Calculated properties

In3SbP2 (I-4m2), -1% biaxial strain in the (110) plane by LDA+SOC => cell volume per atom 27 Å³/atom
ScH2F (P4/mmm) by DFT (r2SCAN) => directionally averaged hole effective mass (harmonic mean) 0.681 m₀
YAl2N3 (Cmc2_1), ε_[010] = -1%, uniaxial by DFT (PBEsol) => longest Y–neighbour distance in the first coordination sphere 2.396 Å, ⟨ε⊥⟩ 0.347 %
MgZn3Te4 (I-42m), uniaxial ε_[110] = +1.6%, ε⊥ = 0 by DFT (PBEsol) => E_strain 1.612 meV atom⁻¹, uniaxial stress (tension positive) 1.188 GPa
W2Re2Se7Te (Pm) by optB88-vdW => E_form -0.2 eV per atom
RhPtAl2 (P4/mmm), biaxial ε∥ = -2.25%, (001) plane by DFT (PBE) => lowest zone-centre optic mode frequency (negative when imaginary) 87.79 cm⁻¹
potassium chlorostannate (Fm-3m) by PW91 => cell volume per atom 30 Å³/atom; vs measured: volume = 27.64 Å³/atom (diffraction)
FePt6Si (P4/mmm) by RPBE => net spin moment 0.0 μB/atom
Si3Sn (Cm), constrained to the Ga3Sn lattice by DFT (PBEsol) => calculated VBM–CBM gap 0.0 eV
PtNiCu3 (R3m) by DFT-LDA => near-Fermi-level density of states (DOS, window half-width ≈ 0.2 eV) 0.766 states/eV per atom, spin polarization P close to the Fermi level -36.51 %, maximum site-projected spin moment 0.354 Bohr magnetons
TiSiC2 (R3m) by MACE-MPA-0 (machine-learned potential) => E_form -0.1 eV per atom
GeSiO4 (Cmmm), pressurized to 6 GPa by HSE06@PBE => calculated VBM–CBM gap 5.5 eV